r²SCAN gives Ga2Sc3N5 in No. 119 (-1.2% (001) biaxial strain) a lattice constant a of 3.301 Å, a c of 24.10 Å, a volumetric mass density of 4.357 g/cm3, a mean nearest-neighbour (NN) spacing of 2.033 Å, a shortest N nearest-neighbour distance of 1.976 Å and a longest N bond length in the first coordination shell of 2.094 Å. r²SCAN gives GeBi2S4 in I-4m2 a lattice constant a of 5.591 Å, a c of 11.02 Å, a volumetric mass density of 5.964 g/cm3 and a mean nearest-neighbour (NN) spacing of 2.749 Å. r²SCAN predicts that PtAgB in No. 164 (under uniaxial strain of -2% in the [11-20] direction) has a lattice constant a of 2.979 Å, a c of 21.38 Å, a volumetric mass density of 12.90 g/cm3, a mean nearest-neighbour (NN) spacing of 2.226 Å, a shortest Pt nearest-neighbour distance of 2.149 Å and a longest Pt bond length in the first coordination shell of 2.206 Å. r²SCAN predicts that Al2TiO5 in Pnnm (at 10 GPa) has a lattice constant a of 7.648 Å, a unit-cell edge length b of 8.036 Å, a c of 5.737 Å, a volumetric mass density of 3.425 g/cm3, a mean nearest-neighbour (NN) spacing of 1.801 Å and a shortest Ti nearest-neighbour distance of 1.765 Å. In experiments on Al2TiO5 (Cmcm) at ambient pressure, the density is 3.68 g/cm³ (theoretical full density). HSE06 gives Ga4CdP4S in No. 160 a lattice constant a of 3.891 Å, a c of 48.50 Å, a volumetric mass density of 4.288 g/cm3, a mean nearest-neighbour (NN) spacing of 2.371 Å, a shortest Ga nearest-neighbour distance of 2.299 Å and a longest Ga bond length in the first coordination shell of 2.379 Å. r²SCAN predicts that monoclinic niobium ditelluride (+3% (010) biaxial strain) has a lattice constant a of 15.51 Å, a unit-cell edge length b of 3.650 Å, a c of 9.894 Å, a volumetric mass density of 6.666 g/cm3, a mean nearest-neighbour (NN) spacing of 2.758 Å and a shortest Te nearest-neighbour distance of 2.689 Å. In the lab, NbTe2 (C2/m) shows a = 19.436, b = 3.645, c = 9.327 Å (single crystal, 295 K, single-crystal XRD, on the paper's own axes). In the lab, unstrained NbTe2 (C2/m) shows a density of 7.6 g/cm³. r²SCAN gives Al6PSb5 in No. 47 (at 6 GPa) a lattice constant a of 3.134 Å, a unit-cell edge length b of 6.997 Å, a c of 10.58 Å, a volumetric mass density of 5.737 g/cm3, a mean nearest-neighbour (NN) spacing of 2.810 Å and a shortest P nearest-neighbour distance of 2.569 Å. r²SCAN gives tetragonal Nb4N3 (under uniaxial strain of -0.75% in the [110] direction) a lattice constant a of 4.385 Å, a c of 8.625 Å, a volumetric mass density of 8.284 g/cm3, a mean nearest-neighbour (NN) spacing of 2.172 Å, a shortest Nb nearest-neighbour distance of 2.156 Å and a longest Nb bond length in the first coordination shell of 2.237 Å. When unstrained Nb4N3 (γ, I4/mmm) is measured, a = 4.386, c = 8.683 Å. When unstrained NbN0.75 (alloy, γ, I4/mmm) is measured, the density is 8.32 g/cm³ (pycnometric). r²SCAN predicts that Ga2Al2N3P in R3m has a lattice constant a of 3.282 Å, a c of 33.03 Å, a volumetric mass density of 4.307 g/cm3, a mean nearest-neighbour (NN) spacing of 1.979 Å, a shortest N nearest-neighbour distance of 1.891 Å and a longest N bond length in the first coordination shell of 1.995 Å. r²SCAN gives Ge3Si2C in No. 156 (under uniaxial strain of -3% in the [0001] direction) a lattice constant a of 3.713 Å, a c of 17.93 Å, a volumetric mass density of 4.438 g/cm3, a mean nearest-neighbour (NN) spacing of 2.171 Å, a shortest Ge nearest-neighbour distance of 1.993 Å and a longest Ge bond length in the first coordination shell of 2.399 Å. HSE06 predicts that MgCd3Se4 in C2/m (+1% uniaxial strain along [100]) has a lattice constant a of 13.35 Å, a unit-cell edge length b of 3.973 Å, a c of 6.886 Å, a volumetric mass density of 6.257 g/cm3, a mean nearest-neighbour (NN) spacing of 2.795 Å and a shortest Cd nearest-neighbour distance of 2.816 Å. HSE06 gives AlZn2CuTe4 in No. 42 a lattice constant a of 8.648 Å, a unit-cell edge length b of 8.652 Å, a c of 12.16 Å, a volumetric mass density of 5.343 g/cm3 and a mean nearest-neighbour (NN) spacing of 2.628 Å.